DFT results

Cs2Ce2SnS6 in No. 12; HSE06 hybrid DFT; calculated Eg (direct) 1.21 eV; calculated Eg^SOC 1.08 eV; calculated min. direct gap (incl. SOC) 1.09 eV
NbVIr2Sn2 in No. 6; r2SCAN meta-GGA; calculated Eg (direct) 0.67 eV; calculated Eg^SOC 0.53 eV
HgZnCr2O8 in No. 164; HSE06 hybrid DFT; calculated Eg (direct) 3.34 eV; calculated Eg^SOC 3.06 eV; calculated min. direct gap (incl. SOC) 3.32 eV
C12H12N4O2S in No. 2; HSE06 hybrid DFT; calculated Eg (direct) 3.00 eV; calculated Eg^SOC 2.98 eV
BaPbO2 in No. 14; r2SCAN meta-GGA; calculated Eg (direct) 2.59 eV; calculated Eg^SOC 2.35 eV
Ba3SiO in No. 74; GW (G0W0@HSE06); calculated Eg (direct) 0.52 eV; QP weight at the VBM 0.71; quasi-particle pole strength at the conduction band bottom 0.73; calculated Eg^SOC 0.52 eV; calculated min. direct gap (incl. SOC) 0.52 eV; vs measured: Ba3SiO (orthorhombic inverse perovskite, Pnma): band gap = 0.62 eV (ceramic, 300 K, diffuse reflectance)
TaHSe2 in No. 160; HSE06 hybrid DFT; calculated Eg (direct) 2.63 eV; calculated Eg^SOC 2.16 eV; calculated min. direct gap (incl. SOC) 2.54 eV
Na3PaNp3S8 in R-3m; HSE06 hybrid DFT; calculated Eg (direct) 1.47 eV
Bi4Cu3V2O14 in No. 2; HSE06 hybrid DFT; calculated Eg (direct) 3.63 eV; calculated Eg^SOC 3.54 eV
GdYCu2O2S2 in No. 99; HSE06 hybrid DFT; calculated Eg (direct) 2.74 eV
(NH3OH)3PO4 in No. 161; HSE06 hybrid DFT; calculated Eg (direct) 7.25 eV; calculated Eg^SOC 7.16 eV
βII-lithium iron silicate; HSE06 hybrid DFT; calculated Eg (direct) 3.72 eV
C11H9BrN2O2 in P-1; HSE06 hybrid DFT; calculated Eg (direct) 3.93 eV; calculated Eg^SOC 3.89 eV
LiAgPuCl6 in P-31c; r2SCAN+rVV10; calculated Eg (direct) 0.80 eV; calculated Eg^SOC 0.73 eV
C4H16N2O10 in P-1; HSE06 hybrid DFT; calculated Eg (direct) 6.32 eV; calculated Eg^SOC 6.30 eV
Cs3Nd2HoTe6 in C2/m; HSE06 hybrid DFT (remark: 4f levels left out); calculated Eg (direct) 2.45 eV; calculated Eg^SOC 1.59 eV; calculated min. direct gap (incl. SOC) 2.33 eV